- Tl3TiOF5 [P1], neutral vacancy on the Tl sublattice (V_{Tl}) (site 3 of 3), cell size N_atoms = 30: PBEsol+U total magnetization of the cell 1.001 Bohr magnetons, highest spin moment of any atom 0.319 Bohr magnetons
- MnFe4Pt3Ni4 [Pmmm], neutral vacancy on the Fe sublattice (V_{Fe}) (site 1 of 3), 48-atom cell, μi = μi(pure element): MACE-MPA-0 (machine-learned potential) energy of formation 1.4 eV
- Cu2CdSiS4 [Pmn21], Nb incorporated on the Si sublattice (Nb_{Si}), substituted fraction x = 1/4: PBEsol total magnetization of the cell 1 Bohr magnetons, highest spin moment of any atom 0.525 Bohr magnetons
- (11-20)-oriented PtAg2Cu4 surface [R3m], 4.1-Å-thick slab: HISS calculated band gap 0.0 eV
- hexagonal SrNiO3 [P63/mmc]: PBEsol E_form -1.8 eV atom⁻¹
- B2 ruthenium aluminide [Pm-3m], Mo incorporated on the Al sublattice (Mo_{Al}), substituted fraction x = 1/16: r2SCAN density of states N(E) averaged over approximately EF ± 0.4 eV 0.678 states/eV per atom
- ScPtSn, film, in (10-10) orientation,, t ≈ 8 Å, outermost Pt atoms replaced with Ni: HSE06 density of states N(E) averaged over approximately EF ± 0.2 eV 0.562 states/eV per atom
- (1 0 0)-oriented LaTiGe surface [P4/nmm], 10.3-Å-thick slab: HSE12s calculated band gap 0.0 eV
- (1 0 0)-oriented Y2ZrP3 surface [I4/mmm], 7.7-Å-thick slab: HSEsol+SOC density of states N(E) averaged over approximately EF ± 0.2 eV 0.251 states/eV per atom
- (0 1 0)-oriented Ge3O4 surface [Pbam], 20.9-Å-thick slab: r²SCAN+rVV10 surface energy 0.6 J m⁻²
- YSc2Al3N6 [P-3m1], neutral Sc vacancy, 48-atom cell, from the pure elements: SevenNet-0+D3(BJ) (machine-learned potential) energy of formation 8.2 eV
- Pd13In3 [Amm2]: GAM density of states N(E) averaged over approximately EF ± 0.4 eV 0.783 states/eV per atom
- BaCoSO [P21/m]: AM05 highest spin moment of any atom 1.957 Bohr magnetons; vs observed: BaCoSO (orthorhombic, BaZnSO type, Cmcm): ordered moment 3.017 μB (single crystal, for Co, 100 K, neutron Laue diffraction refinement)
- NbRh2Al [P4/mmm]: PBEsol Debye temperature from elastic wave velocities 474.2 K
- (1 0 0)-oriented Ga5As2Sb3 surface [I-4m2], 6.3-Å-thick slab: HSEsol calculated band gap 0.5 eV
- Ga12Sn3Sb6Te2S [Fmm2]: PBE0 ΔE_mix vs. Fmm2 Ga4SnSb2Te and Fmm2 Ga4SnSb2S 3.852 meV/atom
- ZnHgV2O7 [C2]: HSE06 strong-absorption edge at α = 10 × 10⁴ cm⁻¹ 3.896 eV, reflectance R at λ = 589 nm 14.58 %, refractive index at 589 nm 2.236, extinction coefficient κ (λ = 589 nm) 0.000, refractive index at 193 nm 2.312, extinction coefficient κ (λ = 193 nm) 1.173
- (11-20)-oriented PdNi3 surface [R-3m], 6.4-Å-thick slab: r2SCAN workfunction 4.5 eV
- Ni5Si [Cmmm]: PET-OMat-S (machine-learned potential) Voigt–Reuss–Hill shear modulus 81.20 GPa, Hill-averaged Young's modulus 215.6 GPa, polycrystalline Poisson's ratio ν (Hill average) 0.327, polycrystalline longitudinal elastic wave velocity vl 6.172 km/s, vt (polycrystal) 3.126 km/s, Debye temperature from elastic wave velocities 473.3 K
- (1 0 0)-oriented magnesium telluride surface [P42/mnm], 3.9-Å-thick slab: TASK electron affinity (EA) 1.0 eV
- GaAlBi2 [R3m]: MS2 (remark: doubtful: the k-mesh, or the interpolation on it, may be too coarse) density of states N(E) averaged over approximately EF ± 0.4 eV 0.096 states/eV per atom
- Sr2AgZn4Ga3 [P-4m2], neutral Ag antisite on the Ga site (Ag_{Ga}) (5-fold site), 30-atom cell, μi = μi(pure element): HSE06 (remark: doubtful: it includes the strain energy of another functional's geometry) energy of formation 0.4 eV
- Cs2K2ZnBiSb [R3m]: LDA E_form -0.4 eV atom⁻¹
- SrCaPtCuAl4 [Pm]: BEEF-vdW (remark: doubtful: it includes the strain energy of another functional's geometry) ΔE_mix vs. Amm2 Sr2PtCuAl4 and Amm2 Ca2PtCuAl4 8.061 meV/atom